Li4Ba (P63/mmc): calculated and measured properties

Volume. In the lab it is 30.88 Å³/atom (293 K, diffraction). Calculations give 30.8 Å³/atom with r²SCAN.